Simulation summary

We ran rev-vdW-DF2 on Sb2Te2S [R-3m] and found that its mass density is 5.91 g cm⁻³, its E_hull (compound itself excluded from the hull) is -5 meV/atom and its density of states at the Fermi level is 0.00 per eV per atom.

We ran r²SCAN on RbTlWO4 [C2/c] and found that its εs is 12.2.

We ran r²SCAN on YBC [Pnnm] and found that its total magnetic moment per atom is 0.00 μB/atom.

In the lab, Na5CuO2S (P4/mmm) shows a volume of 18.84 Å³/atom (diffraction). We ran r²SCAN on Na5CuO2S [P4/mmm] and found that its cell volume per atom is 18.4 Å³/atom.

We ran r²SCAN+rVV10 on Sn3IrBO3 [R3] and found that its mass density is 7.53 g cm⁻³, its E_hull (compound itself excluded from the hull) is 98 meV/atom and its cohesive energy per atom is 5.49 eV/atom.

We ran the Bethe-Salpeter equation (on r²SCAN's bands) on KTlF2 [P4/mmm] and found that its lowest singlet exciton binding energy from the Bethe–Salpeter equation is 0.580 eV, its splitting between the lowest singlet and the lowest bright exciton is 0.000 meV and its total oscillator strength of the first bright excitonic transition is 3.61 per nm³.

When pyrochlore Lu2Sn2O7 is calculated with DD-r²SCANH with spin-orbit coupling, the theoretical bandgap is 5.51 eV.

Experiment gives BP (F-43m) an electronic permittivity of 8.2 (zinc-blende). We ran HSE06 on cubic BP and found that its high-frequency relative permittivity is 8.35, its frequency of the lowest Γ-point optical mode is 843 cm-1 and its highest Γ-point phonon frequency including LO–TO splitting is 847 cm-1.